* iron oxide (FeO) [C2/c]: r²SCAN+U heat of formation -1.4 eV per atom; vs observed: FeO (Fm-3m): formation enthalpy -272 kJ/mol (powder, tabulated thermochemical value)
* manganese vanadium oxide (Mn2VO6) [P42/mnm]: r²SCAN+U heat of formation -2.1 eV per atom
* silver magnesium fluoride (AgMg2F6) [P42/mnm]: DFT-HSE06 heat of formation -2.8 eV per atom
* Cu3O2(BO3) [P21/c]: DFT-r2SCAN heat of formation -1.2 eV per atom
* thallium copper selenide (TlCu2Se2) [I4/mmm]: r²SCAN+rVV10 heat of formation -0.3 eV per atom; vs observed: formation enthalpy -118.6 kJ/mol (298 K, EMF of cells with a Cu+ solid electrolyte)
* zinc indium telluride (ZnInTe) [P-4m2]: r²SCAN+rVV10 heat of formation -0.3 eV per atom
* tin selenide (Sn2Se3) [R-3m]: rev-vdW-DF2 heat of formation -0.4 eV per atom
* Rh(BF4)F2 [P-1]: DFT-r2SCAN heat of formation -2.4 eV per atom
* ScMgCF [P63mc]: DFT-r2SCAN heat of formation -1.7 eV per atom
* Na2Mg6(CO3)7 [P-3c1]: DFT-r2SCAN heat of formation -2.1 eV per atom
* magnesium indium carbide (Mg2InC) [P4/mmm]: DFT-r2SCAN heat of formation 0.2 eV per atom
* tungsten beryllium boride (W5Be4B4) [I4/mmm]: DFT-r2SCAN heat of formation -0.2 eV per atom